Calculated properties

1. LiScSe2 [Imma]: SevenNet-l3i5+D3(BJ) (machine-learned potential) G_H 35.15 GPa, Hill Young's modulus E_H 88.53 GPa, maximum phonon frequency at Γ (simulation cell) 274.8 cm⁻¹, ν_H 0.259, speed of sound (longitudinal, polycrystalline) 4.939 km s⁻¹, aggregate shear-wave velocity V_S 2.816 km s⁻¹
2. SiGe [Ama2]: Tersoff (force field) softest optical mode frequency at q = 0 (negative if unstable) 125.7 cm⁻¹
3. Y3Sc2GaN6 [P3m1]: r²SCAN formation energy -1.7 eV per atom
4. cubic KRhIn [F-43m]: GGA-PBE volume 27 A^3/atom
5. orthorhombic KSbSTe [Pmm2]: rVV10 formation energy -0.5 eV per atom
6. trigonal Sn3Si3C4Ge2 [P3m1], at 20 GPa: LDA density of states within about 0.4 eV of the Fermi energy 0.147 states/eV per atom
7. Pb2SeTe [R-3m], -1% biaxial strain in the (0001) plane: PBEsol0 calculated energy gap 1.4 eV [lab value: unstrained PbSe0.5Te0.5 (alloy, Fm-3m): band gap 0.3 eV (300 K, optical gap)]
8. orthorhombic Mg2ScTaO6 [Pmm2]: MACE-MPA-0 (machine-learned potential) softest optical mode frequency at q = 0 (negative if unstable) -169.8 cm⁻¹
9. Tl2O, two-dimensional crystal, +3% biaxial strain in its plane: r²SCAN average nearest-neighbour interatomic distance 2.566 Å, vertical distance between the top and bottom atoms 2.966 Å, min. Tl–1NN distance 2.566 Å, longest Tl–X distance (X = first-shell neighbor) 2.566 Å
10. monoclinic Hf3WSi2 [C2], on the lattice of Ta3WSi2: GGA-PBE average nearest-neighbour interatomic distance 2.576 Å, average distance from the Hf site to its 15 nearest neighbors 3.013 Å
11. La2TiO5 [Pnma], -2% biaxial strain in the (010) plane: vdW-DF-C09 calculated energy gap 3.5 eV
12. orthorhombic BiSbS3 [Immm]: GGA-PBEsol density of states within about 0.2 eV of the Fermi energy 0.331 states/eV per atom
13. orthorhombic KLaHf2O6 [Pmm2]: GW (G0W0@PBE) calculated smallest valence-to-conduction band gap at the same k-point 5.596 eV
14. Ta2Zr3C5 [P-6m2]: SevenNet-l3i5 (machine-learned potential) softest optical mode frequency at q = 0 (negative if unstable) 23.24 cm⁻¹
15. Pb4C3Ge [P3m1]: PET-OMAD-S (machine-learned potential) (remark: doubtful: it includes the strain energy of another functional's geometry) formation energy 1.3 eV per atom
16. Al4N3Sb [P3m1]: PET-MAD-S 1.6 (machine-learned potential) (remark: doubtful: it includes the strain energy of another functional's geometry) formation energy -0.8 eV per atom
17. rock-salt KCl [Fm-3m], -3.6% biaxial strain in the (001) plane, other dimensions held: PBE0@PBE calculated energy gap 7.3 eV [lab value: unstrained KCl (NaCl type, Fm-3m): band gap 8.5 eV]
18. orthorhombic MgNiF4 [Cmmm]: PET-OMat-S (machine-learned potential) volume 11 A^3/atom
19. Sn2GeAs4 [P21/m]: r²SCAN volume 31 A^3/atom
20. tetragonal SnSi2Ge3 [I-4m2], +1.5% biaxial strain in the (001) plane: LDA volume 23 A^3/atom
21. AlB2-type TiB2 [P6/mmm], at 16 GPa: GGA-PBEsol density of states within about 0.2 eV of the Fermi energy 0.117 states/eV per atom
22. rhombohedral ZrTaNbVC4 [R3m], +1% biaxial strain in the (0001) plane: r²SCAN+D3(BJ)-ATM+SOC (remark: doubtful: it includes the strain energy of another functional's geometry) E(ε) − E(0) 0.377 meV atom⁻¹
23. trigonal InGa3TeSe3 [P3m1]: HSE06+D3(BJ) calculated smallest valence-to-conduction band gap at the same k-point 0.575 eV
24. trigonal InB5N4P2 [P3m1]: PBE+D3(BJ) density 3.481 g cm⁻³, average nearest-neighbour interatomic distance 1.749 Å, unit-cell edge length a 2.630 Å, lattice parameter c 22.85 Å, average distance from the In site to its 3 nearest neighbors 2.336 Å